Simulation summary

Within DFT-PBEsol, Ca2ZnO3 (P-3m1) (on the lattice of Ca2CdO3) is found to have an elastic constant C11 of 131.5 GPa, an elastic constant C12 of 92.17 GPa, an elastic constant C13 of 34.77 GPa, an elastic constant C33 of 181.4 GPa and an elastic constant C44 of 21.42 GPa.

Within hybrid DFT (HSE06), In3ScO6 (R-3, no. 148) is found to have a calculated electronic band gap of 3.42 eV.

Within hybrid DFT (HSE06), Zr3VO (Cmcm, no. 63) (ferromagnetic (001) planes stacked antiferromagnetically) is found to have a net magnetic moment μ of 0.00 μB/atom.

Within DFT-PBEsol, Ir3Co (I4/mmm, no. 139) (under uniaxial strain of +1% in the [001] direction) is found to have a unit-cell parameter a of 3.736 Å, a lattice parameter c of 7.592 Å, a volumetric mass density of 19.92 g cm⁻³, a mean nearest-neighbour distance of 2.642 Å, a min. Co–1NN distance of 2.642 Å and a largest Co–ligand distance in the first coordination shell of 2.663 Å.

9R-zinc monosulfide (R3m, no. 160) was studied in Stillinger-Weber (force field), where its elastic constant C44 equals 20.50 GPa, its Voigt-Reuss-Hill Poisson ratio ν_VRH equals 0.372, its aggregate compressional wave velocity VP equals 5.161 km s⁻¹, its isotropic aggregate VS equals 2.328 km s⁻¹ and its elastic Debye temperature θD equals 289.2 K. When ZnS (F-43m) is measured, the transverse speed of sound is 2.776 km/s (295 K, Voigt-Reuss-Hill average of measured elastic constants). When ZnS (phase not stated) is measured, the Poisson's ratio is 0.28. When ZnS (sphalerite, F-43m) is measured, the longitudinal speed of sound is 5.38 km/s (isotropic polycrystal average). When ZnS (zincblende, F-43m) is measured, the Debye temperature is 315 K.

Within r2SCAN+D3(BJ), C12H16CdN2S8 (C2/m, no. 12) (-0.8% isotropic strain within the (010) plane) (remark: doubtful) is found to have a hole effective mass (harmonic mean over directions) of 2.944 m_e.

Within DFT (r2SCAN), Ti2Nb2CrN5 (R-3m, no. 166) (R-3m chemical order, 29% hetero-pairs) is found to have a near-Fermi-level density of states (DOS, window half-width ≈ 0.4 eV) of 0.353 states/eV per atom, a spin polarization P close to the Fermi level of -12.31 % and a largest atomic spin magnetic moment of 2.461 Bohr magnetons.

Within DFT-PBEsol, FeP2S4 (C2/m, no. 12) is found to have an elastic Debye temperature θD of 465.2 K.

Within DFT (r2SCAN), LaAgSbF (P4/nmm, no. 129) (under uniaxial strain of -2% in the [001] direction) is found to have an average Poisson strain of 0.691 %.

Mn2CoSi3 (Cmmm, no. 65) (under uniaxial strain of +4.5% in the [100] direction) was studied in DFT-PBEsol (remark: doubtful), where its E(ε) − E(0) equals 19.55 meV/atom.

Within DFT (r2SCAN), AgZr3C2 (P63/mmc) is found to have a V/N of 16.0 Å^3/atom.

Within DFT (r2SCAN), Ag6SeO6 (R-3, no. 148) (in the unit cell of Ag6TeO6) is found to have a mean nearest-neighbour distance of 2.009 Å and a ⟨dNN⟩ (Se site, 6-fold coordination) of 1.853 Å.

CuGaSi2O6 (R3, no. 146) was studied in DFT (r2SCAN), where its average electron effective mass equals 0.37 m_e.

Cs2InBiI6 (Fm-3m, no. 225) (+3% isotropic strain within the (111) plane) was studied in hybrid DFT (HSE06), where its V/N equals 51.9 Å^3/atom.

LaCuP (P63/mmc, no. 194) was studied in hybrid DFT (HSE06), where its near-Fermi-level density of states (DOS, window half-width ≈ 0.2 eV) equals 0.563 states/eV per atom.

Within DFT-PBEsol, Fe5Pt4Ni4 (I4/m, no. 87) (P = 8 GPa) is found to have a unit-cell parameter a of 9.316 Å, a lattice parameter c of 3.584 Å, a volumetric mass density of 13.82 g cm⁻³, a mean nearest-neighbour distance of 2.498 Å, a min. Pt–1NN distance of 2.506 Å and a largest Pt–ligand distance in the first coordination shell of 2.696 Å.

Within PBEsol+DMFT, V3As2 (P4/m, no. 83) (-4.5% isotropic strain within the (110) plane) is found to have a largest persistent d-electron local moment in the paramagnet of 1.096 Bohr magnetons, a largest equal-time local magnetic moment of any d shell of 2.150 Bohr magnetons and a quasiparticle mass enhancement 1/Z of 1.579.

LiCuSe (P63/mmc, no. 194) was studied in DFT (r2SCAN), where its incompressibility equals 49 GPa.

NaLi2WO4 (I-42m, no. 121) was studied in PET-OMat-S (machine-learned potential), where its V/N equals 12.4 Å^3/atom.

Within MS1, MgCdS2 (P3m1, no. 156) (-1% isotropic strain within the (10-10) plane) is found to have a calculated electronic band gap of 2.52 eV.

C8H12 (C2/c, no. 15) was studied in r2SCAN+D3(BJ), where its min. C–1NN distance equals 1.082 Å and its largest C–ligand distance in the first coordination shell equals 1.532 Å.

MgPd3 (Pmmn) was studied in vdW-DF3-opt1, where its calculated electronic band gap equals 0.00 eV.

MgCdHgTe3 (C2221, no. 20) was studied in SG4 (remark: without LO-TO splitting), where its highest Γ-point phonon frequency equals 254 cm^-1.

Within DFT-PBEsol, Sn6GeSi3 (R3m, no. 160) (-1.5% isotropic strain within the (0001) plane) is found to have an E(ε) − E(0) of 4.088 meV/atom and a mean biaxial stress (tension positive) of -1.537 GPa.